DFT results

According to rVV10, Sn₄Ge₂Se₃Te₃ (P2/m) has an average volume per atom of 29.7 Å³/atom.
According to WC, Co8SiGe3 (P-6m2) (at 2.5 GPa) has a DOS within ~0.4 eV of EF of 1.238 states/eV per atom.
At the MACE-MPA-0 (machine-learned potential) level, MgCAg₃ (Pm-3m) shows an average volume per atom of 16.8 Å³/atom.
According to SevenNet-l3i5 (machine-learned potential), ZrCrN₂ (P4/mmm) has a lowest optical-branch frequency at the BZ center (negative for an imaginary mode) of -182.0 cm^-1.
At the WC level, ordered Mg₀.₅Zn₀.₅O (P3m1) shows an average volume per atom of 11.9 Å³/atom.
At the DFT-PBEsol level, Ag₅FBr₄ (I4/mmm) shows an E_f of -0.44 eV/atom.
At the PBE+D3(BJ) level, AgI (F-43m) (started as zinc blende) (remark: without LO-TO splitting) shows a highest-frequency Γ mode without LO–TO splitting of 105 cm^-1. Experiment gives AgI (P63mc) a highest zone-centre phonon of 112 cm⁻¹ (nanostructure, Raman scattering).
According to GW (G₀W₀@LDA), HfPtS4 (P2/m) (+2% biaxial strain in the (100) plane) has a computed lowest direct bandgap of 1.397 eV.
At the r²SCAN+D3(BJ) level, SiSe₂ (Ibam) shows an average volume per atom of 28.0 Å³/atom. When SiSe2 (Ibam) is measured, the volume is 28.28 Å³/atom (diffraction).
According to MACE-MPA-0 (machine-learned potential), HfSi5C3Ge3 (P3m1) has an average volume per atom of 15.0 Å³/atom.
According to GW (G₀W₀@PBE), RuOS (Pmn2₁) (+1.6% biaxial strain parallel to (001)) has a computed lowest direct bandgap of 2.105 eV.
At the PET-OMat-S (machine-learned potential) level, HfRuN₂ (P3m1) (remark: doubtful: the cells may differ in a second way, such as a distortion that only some of them made, so their differences needn't come from the stated change) shows an E_f of -0.41 eV/atom.
At the PET-OMat-S (machine-learned potential) level, Pb2Sn2Se3S (I4/mmm) shows an E_f of -0.49 eV/atom.
According to DFT-PBE, ordered GaSb₀.₅As₀.₅ (Pmm2) (-1% biaxial strain parallel to (001)) has a strain-induced change in total energy of 1.605 meV atom⁻¹ and a half-trace of the in-plane stress tensor (compression negative) of -0.905 GPa.
At the DFT-PBEsol level, LaScSi₂O₇ (C2) (+0.8% biaxial strain parallel to (010)) shows a direction-averaged hole mass mh (harmonic mean) of 2.362 m_0.
At the MACE-MPA-0 (machine-learned potential) level, ordered Sn₀.₁Si₀.₄Ge₀.₅ (R3m) (+1% biaxial strain parallel to (0001)) shows an average volume per atom of 23.4 Å³/atom.